Simulation summary

LiH in Fm-3m
functional: GGA-PBE
average volume per atom: 8.0 Å³/atom
lab value: volume 8.16 Å³/atom (diffraction)

orthorhombic Ni6Pd3PtCo2 in Pmm2
functional: MACE-MPA-0 (machine-learned potential)
average volume per atom: 12.6 Å³/atom

rhombohedral CoMn3Si4 in R3, -2% uniaxial deformation along [0001]
functional: PET-OMat-S (machine-learned potential)
average volume per atom: 11.2 Å³/atom

trigonal LuYO3 in P-3m1, (0001)-plane biaxial strain: +0.5%
functional: GGA-PBEsol
average volume per atom: 12.8 Å³/atom

hexagonal BiInS2 in P-6m2, under 1.5 GPa pressure
functional: PET-OMat-S (machine-learned potential)
average volume per atom: 28.6 Å³/atom

SnO2 in Fd-3m
functional: WC
average volume per atom: 29.1 Å³/atom
lab value: SnO2 (P42/mnm): volume 11.92 Å³/atom (diffraction)

monoclinic Nb2TaHfN4 in P2/m, under 10 GPa pressure
functional: PET-OMAD-S (machine-learned potential)
average volume per atom: 10.4 Å³/atom

β-quartz silicon(IV) oxide
functional: MACE-MPA-0 (machine-learned potential)
average volume per atom: 14.0 Å³/atom
lab value: volume 13.23 Å³/atom (diffraction)

orthorhombic W3Nb in Cmmm, (001)-plane biaxial strain: +1.5%
functional: PW91
average volume per atom: 16.9 Å³/atom

rhombohedral scandium orthoaluminate in R3c, (0001)-plane biaxial strain: +1.6%
functional: rigid-ion Morse (force field)
average volume per atom: 10.2 Å³/atom
lab value: unstrained ScAlO3 (Pnma): volume 9.30 Å³/atom (293 K, diffraction)

rhombohedral Ga3ScO6 in R3
functional: MACE-MPA-0 (machine-learned potential)
average volume per atom: 10.5 Å³/atom

anatase (titanium(IV) oxide), (001)-plane biaxial strain: +3%
functional: GFN1-xTB (tight binding)
average volume per atom: 10.4 Å³/atom
lab value: unstrained TiO2 (I41/amd): volume 11.35 Å³/atom (298 K, diffraction)

orthorhombic CrZnKF6 in Imma
functional: PBE+U
average volume per atom: 15.8 Å³/atom

cubic ordered In0.75Ga0.25N in P-43m, (110)-plane biaxial strain: +1.2%
functional: GFN1-xTB (tight binding)
average volume per atom: 16.3 Å³/atom

pyrite FeS2 in Pa-3
functional: GGA-PBE
average volume per atom: 13.2 Å³/atom
lab value: volume 13.25 Å³/atom (295 K, diffraction)

monoclinic Pb6SSe3Te2 in Pm
functional: PET-OMat-S (machine-learned potential)
average volume per atom: 31.3 Å³/atom

rhombohedral ordered Hf0.75Zr0.25N in R-3m, (10-10)-plane biaxial strain: +2%
functional: SevenNet-l3i5 (machine-learned potential)
average volume per atom: 12.1 Å³/atom

monoclinic MoHfGaAlO8 in Cm, (010)-plane biaxial strain: -2.4%
functional: GGA-PBEsol
average volume per atom: 11.8 Å³/atom

Ni4B3 in C2/c, -1% biaxial strain in the (100) plane
functional: CHGNet 0.3.0 (machine-learned potential)
average volume per atom: 8.4 Å³/atom
lab value: unstrained Ni4B3 (C2/c): volume 8.52 Å³/atom (diffraction)

GeSi5 in Imm2, +2% uniaxial strain along [001]
functional: GFN1-xTB (tight binding)
average volume per atom: 22.5 Å³/atom

trigonal SnTiSe4 in P3m1, +2.25% uniaxial deformation along [0001]
functional: LDA
average volume per atom: 23.0 Å³/atom

TaZn2 in Fd-3m, -1% uniaxial strain along [111]
functional: GGA-PBEsol
average volume per atom: 14.3 Å³/atom

cubic tungsten monophosphide in F-43m, under 10 GPa pressure
functional: GGA-PBE
average volume per atom: 18.7 Å³/atom
lab value: WP (Pnma) at ambient pressure: volume 14.39 Å³/atom (diffraction)

MgCdS2 in R-3m, at 12 GPa
functional: PBE+D3(BJ)
average volume per atom: 16.5 Å³/atom

tetragonal MgSnS2 in P4mm
functional: r2SCAN+rVV10
average volume per atom: 24.6 Å³/atom

NbSiC2 in Pm, +2.4% biaxial strain in the (001) plane
functional: GGA-PBEsol
average volume per atom: 12.1 Å³/atom

orthorhombic Pb7C in Amm2
functional: GGA-PBEsol
average volume per atom: 31.7 Å³/atom

hexagonal MoW2VS8 in P-6m2
functional: PBE+D3(BJ)
average volume per atom: 17.1 Å³/atom

orthorhombic NbHf3O8 in Amm2, (001)-plane biaxial strain: +1.5%
functional: GGA-PBE
average volume per atom: 11.5 Å³/atom

PbRu2TiO6 in R3
functional: GGA-PBEsol
average volume per atom: 11.5 Å³/atom

B2 NiSi in Pm-3m
functional: GGA-PBE
average volume per atom: 11.5 Å³/atom
lab value: NiSi (Pnma): volume 12.09 Å³/atom (diffraction)

monoclinic Ni2Co4Ru in Cm, (010)-plane biaxial strain: -1.6%
functional: GGA-PBEsol
average volume per atom: 10.6 Å³/atom